Calculated properties

- Cu2CdIn2Se5(010) surface [Cm, monoclinic], 8.3 Å film: r²SCAN computed smallest direct gap 0.785 eV
- Cs3RbK2Sb2 [P3m1]: HSE computed smallest direct gap 0.978 eV, hole mass (harmonic mean over directions) 1.197 m_e
- GaAlNAs(100) surface [Pmn2_1, orthorhombic], 8.7 Å film: PBEsol+D3 computed smallest direct gap 1.387 eV
- CaGa2SiN4(100) surface [I-42m, tetragonal], 9.8 Å film: HSE computed smallest direct gap 1.530 eV
- MgSnO2 [Pmm2], sheet, 1 layer: SCAN+rVV10 computed smallest direct gap 2.754 eV
- ordered Mg0.5Cd0.5O [Pmmn, orthorhombic]: HSE computed smallest direct gap 3.218 eV
- InSnBr3 [R-3, rhombohedral]: GGA-PBEsol computed smallest direct gap 1.933 eV
- SnTeS4 [P2/m, monoclinic], atomically thin sheet, 2 layers: LDA computed smallest direct gap 1.078 eV
- CdS [P42/mnm], (110) surface, 12.5 Å film: N12-SX computed smallest direct gap 0.584 eV [experiment: bulk CdS (wurtzite, P63mc): band gap = 2.42 eV (at Γ)]
- GaAlBAs3(010) surface [Cm, monoclinic], 7.5 Å film: sX-LDA computed smallest direct gap 1.062 eV
- CdSbO2Cl(110) surface [P2_1/m, monoclinic], 6.6 Å film: LDA computed smallest direct gap 2.511 eV
- WMoS3Se [Cm, monoclinic], atomically thin sheet, 1 layer: evGW0@PBEsol computed smallest direct gap 2.615 eV
- ordered Cd0.5Hg0.5Se(010) surface [Cm, monoclinic], 6.5 Å film: HISS computed smallest direct gap 2.113 eV
- CdInPSe, (11-20)-cut slab, about 8 Å thick (on the ordered crystal's own axes), with As for the outermost P: HISS computed smallest direct gap 2.379 eV
- Ag2Zn2TeO6 [C2/m], (010) surface, 13.8 Å film: N12-SX computed smallest direct gap 2.313 eV
- Ba2CaUO6 [P21/c], (010) surface, 12.2 Å film: r²SCAN computed smallest direct gap 1.609 eV
- NaHgSe(010) surface [C2/m, monoclinic], 8.0 Å film: LDA computed smallest direct gap 1.761 eV
- ordered In0.75Ga0.25P(100) surface [I-42m, tetragonal], 11.5 Å film: HSE computed smallest direct gap 1.905 eV [experiment: In0.75Ga0.25P (P63mc): band gap = 1.6 eV (nanostructure, 10 K, photoluminescence assigned to band-to-band emission)]
- SrAgTeF(100) surface [P4/nmm, tetragonal], 4.3 Å film: GGA-PBEsol computed smallest direct gap 0.855 eV
- Cu2CdSiS4(100) surface [I-42m, tetragonal], 13.5 Å film: HSE computed smallest direct gap 2.063 eV [experiment: bulk Cu2CdSiS4 (orthorhombic, Pmn21): band gap = 2.45 eV]
- IrPTe(001) surface [P2_1/c, monoclinic], 12.1 Å film: TPSS computed smallest direct gap 0.270 eV
- InGaSe3 [Cmc2_1, orthorhombic], atomically thin sheet, 1 layer: HSE06+D3(BJ) computed smallest direct gap 2.232 eV, hole mass (harmonic mean over directions) 0.511 m_e
- CdHg2Zn2Se5(100) surface [Imm2, orthorhombic], 8.3 Å film: LDA computed smallest direct gap 0.853 eV
- BaMgAsF [P4/nmm], (100) surface, 8.7 Å film: HSE computed smallest direct gap 1.974 eV
- KCaAs [P4/nmm, tetragonal]: TASK computed smallest direct gap 3.450 eV
- KCaSbI6(11-20) surface [P312, trigonal], 15.7 Å film: AM05 computed smallest direct gap 2.081 eV
- NaBi2NbO6(010) surface [P2_1/c, monoclinic], 9.1 Å film: HSE computed smallest direct gap 3.461 eV
- BaMg2Bi2(101) surface [I4/mmm, tetragonal], 17.6 Å film: HISS computed smallest direct gap 1.245 eV
- SrSn2Se3 [P-3m1, trigonal]: HSE computed smallest direct gap 0.757 eV, hole mass (harmonic mean over directions) 0.208 m_e
- Ag3PTe4 [Pmn2_1, orthorhombic]: HSE03 computed smallest direct gap 0.593 eV, hole mass (harmonic mean over directions) 0.216 m_e
- Ag2GeTe3 [Imm2], (100) surface, 8.9 Å film: HSE computed smallest direct gap 1.043 eV
- LiSnBr3(11-20) surface [R3c, rhombohedral], 7.2 Å film: rev-vdW-DF2 computed smallest direct gap 3.060 eV